Computed values

Within HSE06 hybrid DFT, Al₃Pt₂ [#164] is found to have a formation energy of -1.17 eV/atom. As measured, it has a formation enthalpy of -475 kJ/mol (quoted from the de Boer and Pretorius compilations).